DFT results

With PBE+D3(BJ), we obtain for ordered In0.5Ga0.5Se (space group P-3m1) an incompressibility of 28 GPa.
With DFT (PBEsol), we obtain for Al(i) (q = 0) in ordered Ga0.5Al0.5N (space group Cm) (36-atom cell, from the pure elements) a defect formation energy of 7.10 eV.
As measured, In (tetragonal, I4/mmm) has a work function of 4.12 eV. Calculations on the (001) surface of In (space group I-43d) (9.0 Å film) with r²SCAN+rVV10 yield a vacuum work function of 3.95 eV.
With DFT (PBEsol), we obtain for the (10-10) surface of wurtzite AlN (space group P63mc) (10.8 Å film) a nearest-neighbor distance averaged over all atoms of 1.840 Å, a slab thickness between the outermost nuclei of 8.902 Å and a separation of the closest pair of atoms of 1.770 Å.
In the lab, GaSe (P-6m2) shows an ionisation energy of 5.4 eV (ultraviolet photoemission in ultrahigh vacuum). With HSE06@PBE, we obtain for a sheet of beta-GaSe (space group P63/mmc) (1 layer) an E_vac − E_VBM of 6.30 eV.
As measured, MnPt3 (Pm-3m) has an ordered moment of 3.64 μB (Cu3Au type, for Mn, ordered state). With DFT (r2SCAN), we obtain for L12 MnPt3 (space group Pm-3m) a density of electronic states g(E) within roughly 0.2 eV on either side of the Fermi level of 0.643 states/eV per atom, a degree of spin polarisation around E_F of 18.74 % and a maximum atom-resolved spin moment of 4.031 Bohr magnetons.
With DFT (r2SCAN), we obtain for the (11-20) Ca2IP surface (space group R-3m) (12.9 Å film) an electron affinity of 2.17 eV.
Calculations on the (100) AgKTe surface (space group P4/nmm) (14.2 Å film) with DFT (PBE) yield an electron affinity of 2.62 eV.
With r²SCAN+D3(BJ), we obtain for BiIr2NbS8 (space group Pmn2_1) a lattice parameter a of 3.570 Å, a cell parameter along the b axis of 12.05 Å, a c-axis lattice parameter of 11.47 Å, a density of 6.344 g/cm3, a nearest-neighbor distance averaged over all atoms of 2.415 Å and an average interlayer spacing of 5.737 Å.
With DFT (PBE), we obtain for the (110) CoGe3Pd2Ti3 surface (space group Amm2) (7.1 Å film) a density of electronic states g(E) within roughly 0.2 eV on either side of the Fermi level of 0.728 states/eV per atom.
With DFT (PBEsol), we obtain for the (100) Au2Cu5 surface (space group C2/m) (8.7 Å film) a vacuum work function of 4.84 eV.
Calculations on an ultrathin sheet of hafnium(IV) telluride (space group P-3m1) (4 layers) with PBE+D3(BJ) yield a density of electronic states g(E) within roughly 0.2 eV on either side of the Fermi level of 0.285 states/eV per atom.
Calculations on the (010) Al2GaSb3 surface (space group Imm2) (19.6 Å film) with hybrid DFT (HSE06) yield an electron affinity of 3.89 eV.
With vdW-DF-C09, we obtain for ordered Ge0.1Si0.9 (space group R3m) (remark: doubtful: it includes the strain energy of another functional's geometry) an E_form of 0.01 eV/atom.
Calculations on La substituting for Sc (site 2 of 2) in Sc2AlGaO6 (space group R3) (1 in 8) with DFT (PBEsol) yield a calculated largest energy gap near the Fermi level of 4.376 eV and a calculated HOMO-LUMO gap of 4.376 eV.
With DFT (PBEsol), we obtain for P(S) in InS2Ta (space group P3m1) (1 in 18) a density of electronic states g(E) within roughly 0.4 eV on either side of the Fermi level of 0.348 states/eV per atom.
With PET-OMat-S (machine-learned potential), we obtain for V(Ga) (q = 0) (next to 2 As and 2 Sb) in ordered GaSb0.5As0.5 (space group P-4m2) (24-atom cell, from the pure elements) a defect formation energy of 2.23 eV.
Calculations on the (11-20) CoNiSi4 surface (space group R-3m) (7.6 Å film) with DFT (PBE) yield a vacuum work function of 4.94 eV.
In the lab, TiN (Fm-3m) shows a work function of 4.5 eV. With DFT (PBEsol), we obtain for the (110) rock-salt titanium(III) nitride surface (6.0 Å film) a vacuum work function of 3.39 eV.
In the lab, InP (F-43m) shows an ionisation energy of 5.85 eV. With DFT (PBE), we obtain for the (10-10) WZ indium monophosphide surface (14.6 Å film) an E_vac − E_VBM of 5.16 eV.
With rSCAN, we obtain for a sheet of Bi6Te6Se2S a calculated band gap of 1.14 eV.
With DFT (PBE), we obtain for ordered Ge0.375Si0.625 (space group P3m1) (under -3% of biaxial strain in the (0001) plane) a lattice parameter a of 3.809 Å and a c-axis lattice parameter of 13.05 Å.
Calculations on As(Si) (next to 4 Si) in GeSi2 (space group P3m1) (1 in 16) with MS2 (remark: doubtful: the moment doesn't fit the electron count, so bands are partly filled on this k-mesh) yield a calculated largest energy gap near the Fermi level of 0.427 eV and a calculated HOMO-LUMO gap of 0.000 eV.
Calculations on V(Ta) (q = 0) in MoNTa (space group P4/nmm) (24-atom cell, from the pure elements) with DFT (PBE) yield a defect formation energy of 2.37 eV.